Computed values

Cs₂AgBiCl₆ double perovskite (Fm-3m) / HSE06, corrected for spin-orbit coupling / ΔEf: -1.41 eV per atom
Fe2 Ge3 (P-4c2) / LAK / spin magnetic moment μS on the iron atom: 2.49 Bohr magnetons
C4 Cd1 K2 N4 (Fd-3m) / r²SCAN / bulk modulus K: 17 GPa
F2 Hg1 (Fm-3m) / optB86b-vdW / calculated lowest direct bandgap: 0.86 eV
I1 Sb1 Se1 (Pnma) / optB86b-vdW / calculated band gap: 1.27 eV [experiment: band gap = 1.61 eV (SbSI type)]
chalcopyrite ZnSnP₂ (I-42d) / revPBE / bulk modulus K: 61 GPa [experiment: bulk modulus = 69.4 GPa (chalcopyrite, 298 K)]
Rb1 Sb1 (P2₁2₁2₁) / MS2 / ΔEf: -0.44 eV per atom [experiment: formation enthalpy = -100 kJ/mol (298.15 K, National Bureau of Standards selected value)]
vacancy-ordered double perovskite Rb₂TeBr₆ (Fm-3m), structure from r2SCAN with the rVV10 vdW correction / PBE0 / calculated band gap: 3.05 eV [experiment: optical gap = 2.07 eV (powder, UV-visible absorption edge)]